crystal, symmetry, system, theory, remark, cell volume per atom [Å3/atom], lab value
monoclinic Zn3SbI3, Pm, -, r2SCAN, -, 34.2, -
W2VSe6, Cm, -, rev-vdW-DF2, -, 20.2, -
trigonal Ni5Cu3In4, P3m1, 8 GPa, CHGNet 0.3.0 (machine-learned potential), -, 13.6, -
Co10FeCu, Cm, -, PET-OMat-S (machine-learned potential), -, 10.9, -
monoclinic Sr2FeNbO6, C2/m, +1.2% uniaxial strain parallel to [010], PBEsol, not the ground state, 12.4, -
orthorhombic Ti6MoCu, Cmmm, -, EAM (force field), -, 16.7, -
tetragonal YPd5S, P4/mmm, -, r2SCAN, -, 16.6, -
triclinic C5H6N2O5, P-1, -, rVV10, -, 9.1, "volume = 9.51 Å³/atom (298 K, diffraction)"
triclinic C10H3Br2Cl2IN2, P1, -, HSE06+D3, -, 17.6, "volume = 16.71 Å³/atom (110 K, diffraction)"
tetragonal NbW8, I4/mmm, under biaxial strain of +1.5% in the (001) plane, GFN1-xTB (tight binding), -, 17.0, -
orthorhombic NiIr5, Cmmm, under biaxial strain of +1% in the (001) plane, r2SCAN, -, 13.9, -
orthorhombic InGe2Te3, Immm, under biaxial strain of +3% in the (001) plane, r2SCAN, -, 28.8, -
cubic Ti2Ru6C, Fm-3m, -, r2SCAN, -, 13.3, -
tetragonal ordered Ge0.5Si0.5O2, P-421m, under biaxial strain of +1.6% in the (001) plane, SCAN, -, 8.8, -
L12 Fe3Al, -, -, PET-OMat-S (machine-learned potential), -, 12.2, -
orthorhombic MnFePtNi, Pmmm, 1.5 GPa, PBEsol, -, 12.2, -
tetragonal KNi2S2, I4/mmm, -, r2SCAN, -, 17.8, volume = 18.44 Å³/atom (diffraction)
delafossite AgAlO2, R-3m, -, PBEsol, -, 11.0, AgAlO2 (P63/mmc): volume = 11.09 Å³/atom (diffraction)
triclinic C5H9NO6S, P-1, -, rVV10, -, 9.6, "volume = 10.08 Å³/atom (295 K, diffraction)"
orthorhombic Nb4ReMo, Cmmm, -, r2SCAN, -, 16.9, -
rhombohedral Rb2CaSe2O8, R-3m, under biaxial strain of -1.5% in the (0001) plane, r2SCAN, -, 15.3, -
tetragonal AuIn4, I41/a, -, PBEsol, -, 24.0, -
orthorhombic PtCo2PdNi4, Pmmm, -0.5% uniaxial strain parallel to [100], EAM (force field), -, 11.8, -
orthorhombic Li2MgBr4, Cmmm, -, PET-OMat-S (machine-learned potential), -, 24.3, -
rhombohedral TiCo3, R-3m, -, r2SCAN, doubtful, 11.6, TiCo3 (Pm-3m): volume = 11.80 Å³/atom (diffraction)
rhombohedral C5As4, R3c, 4 GPa, r²SCAN+rVV10, -, 13.0, -
tetragonal Rb5AgO2Te, P4/mmm, -, HSE06, -, 34.6, -
rhombohedral Zn3Ga2Se6, R3, under biaxial strain of +1% in the (10-10) plane, PET-MAD-S 1.6 (machine-learned potential), -, 24.3, -
orthorhombic SrPb4Se4S, Immm, -, HSE06, -, 29.1, -
rhombohedral Na2Hg2CaBi2, R-3m, under biaxial strain of -1% in the (0001) plane, r2SCAN, -, 29.7, -
rhombohedral Al6NAs5, R3, -, GFN1-xTB (tight binding), -, 19.4, -
tetragonal ZrFeNi6, P4/mmm, -, HISS, doubtful, 12.3, -